| Compound | Symmetry | measured | Method | Result |
|---|---|---|---|---|
| Mg5NiAu6 | No. 71 | - | DFT-r2SCAN | CIELAB lightness L* 90; redness (a*) 0.00; CIELAB b* 1; C* value in CIELAB color space 1 |
| Mg3CdTe4 | No. 215 | Mg3CdTe4 (alloy, F-43m): band gap = 2.8 eV (film) | GW (G0W0 from r2SCAN) | theoretical band gap 3.39 eV |
| MgPd6As2 | No. 12 | - | DFT-r2SCAN | σ_abs/V for a small spherical nanoparticle in water at λ = 400–700 nm 21 μm²/μm³; σ_abs/V for a small spherical nanoparticle in water at λ = 700–1350 nm 5.5 μm²/μm³ |
| YRuGe | No. 139 | - | DFT-r2SCAN | imaginary part of the interband dielectric function at 0.5 eV 15; imaginary part of the interband dielectric function at 0.75 eV 21; imaginary part of the interband dielectric function at 1 eV 18; imaginary part of the interband dielectric function at 1.25 eV 24; imaginary part of the interband dielectric function at 1.5 eV 25; imaginary part of the interband dielectric function at 2 eV 20 |
| Sc2Ni3RhSi4 | No. 115 | - | DFT-r2SCAN | worst-axis ρ_0λ 17.1 ×10⁻¹⁶ Ω m² |
| CeIrSiH | No. 129 | - | DFT-r2SCAN | ΔE_f -0.97 eV per atom |
| Cs2Ag2ZrSe2S2 | C2 | - | r2SCAN+rVV10 | electron effective mass in a direction tilted 4 degrees from the a axis 0.49 m₀; electron effective mass perpendicular to that direction 0.72 m₀ |
| Sr7Sn3N2 | Cmmm | - | DFT-r2SCAN | modulus of elasticity in shear 30.8 GPa; Young modulus 73.8 GPa; lateral contraction ratio ν 0.20; mass per unit volume 4.74 g/cm³; bulk modulus 40.5 GPa; universal elastic anisotropy index 0.09 |
| spinel Li2ZnMn3O8 | - | - | r2SCAN+U | C11 209 GPa; C12 109 GPa; C44 90.3 GPa |
| BiMoO4F | P21/c | - | DFT-r2SCAN | ΔE_f -2.05 eV per atom |
| Sc6Mg2Al | No. 164 | - | DFT-r2SCAN | net magnetization 0.00 μB/atom |
| HoAu3 | Pmmn | - | DFT-r2SCAN | K_0 118 GPa |
| Cs2KUF8 | I-4m2 | - | r2SCAN+U | net magnetization 0.08 μB/atom |
| MgZnSn | No. 216 | - | DFT-r2SCAN | K_0 57 GPa |
| Y4GaI5 | No. 12 | - | r2SCAN+rVV10 | unscreened Drude plasma energy 2.13 eV; unscreened plasma energy (minimum over polarisation directions) 1.06 eV; first (lowest) plasmon energy 15.32 eV; opaque-surface solar absorptance α_sol 71 %; daylight transmission at 10 nm thickness 62 %; bandwidth of hyperbolic dispersion 0.52 eV |
| YAuIn3 | I4mm | - | DFT-r2SCAN | 5p-projected electron count per In site in the occupied bands 2.3; indium 5p band centre (filled states only, Fermi level at zero) -3.60 eV |